Calculated properties

With r2SCAN+U, we obtain for CrWO3F3 (space group P1) a net magnetic moment μ of 0.0 μB per atom.
With r²SCAN, we obtain for hexagonal MnFeP an energy of the lowest non-ferromagnetic order relative to the ferromagnetic state of 87.8 meV per magnetic atom.
Experimentally, Co2CrAl (Fm-3m) has a saturation moment per atom of 0.325 μB (approximate value, sample possibly site-disordered). Calculations on cubic Co2CrAl (space group Fm-3m, No. 225) with r²SCAN yield a net magnetic moment μ of 0.8 μB per atom.
With r²SCAN, we obtain for tetragonal Li2BaGe2 (space group I4/mmm, No. 139) a volumetric mass density of 4.24 g cm⁻³, an energy above the lowest-energy combination of other phases of 49 meV per atom, a cohesive energy of 3.09 eV per atom and a density of states at the Fermi level of 0.51 per eV per atom.
As measured, LuOCl (phase not stated) has a formation enthalpy of -227 kcal/mol, or -3.28 eV/atom (298 K). With optB86b-vdW, we obtain for tetragonal lutetium oxychloride (LuOCl) (space group P4/nmm, No. 129) a formation energy of -3.2 eV per atom.
Calculations on hexagonal ordered Rb0.5K0.5Te (space group P-62m, No. 189) with r2SCAN+rVV10 yield a formation energy of -1.0 eV per atom.
With HSE06, we obtain for rhombohedral KYO2 (space group R-3m, No. 166) a calculated direct gap E_g^dir of 5.81 eV.
Calculations on HfIr (space group P21/m) with r²SCAN yield a net magnetic moment μ of 0.0 μB per atom.
With r²SCAN, we obtain for GdRh2Al3 (space group P6/mmm) a shear modulus of 68.4 GPa and an E of 175 GPa.
Calculations on Ba(IO3)2 (space group C2/c) (no spin) with GGA-PBE yield a mean atomic volume of 20 Å3/atom.
Calculations on hexagonal ordered NiTe0.5Se0.5 (space group P-6m2, No. 187) with r2SCAN linear response, mean field yield a mean-field Néel temperature T_N from linear-response theory of 593 K.
With r2SCAN+rVV10, we obtain for rhombohedral CdZn2SnTe4 (space group R3m, No. 160) a calculated band gap E_g of 0.8 eV.
Calculations on trigonal AgY2CuTe4 (space group P3m1, No. 156) with r2SCAN+rVV10 yield a volumetric mass density of 6.04 g cm⁻³, an energy above the lowest-energy combination of other phases of 32 meV per atom and a cohesive energy of 4.30 eV per atom.
In experiments on B2O3 (P3121), the volume is 9.05 Å³/atom (diffraction). In experiments on B2O3 (hexagonal, P3121), the formation enthalpy is -1272.8 kJ/mol (298 K). Calculations on monoclinic boron oxide (B2O3) (space group Cc, No. 9) with a learned potential, on a structure that the potential relaxed and DFT didn't yield a volume after relaxation with a machine-learning interatomic potential instead of DFT of 11.22 Å3/atom, a MLIP formation energy (MLIP-relaxed structure, no DFT relaxation) of -2.644 eV per atom and an energy relative to competing phases from a machine-learning potential, on a geometry optimized with the potential but not with DFT of 42 meV per atom.
With PBE0, we obtain for monoclinic Li2Mg(CO3)2 (space group C2, No. 5) a calculated band gap E_g of 8.1 eV.
With LDA, we obtain for tetragonal KRh2P2 (space group I4/mmm, No. 139) a net magnetic moment μ of 0.0 μB per atom.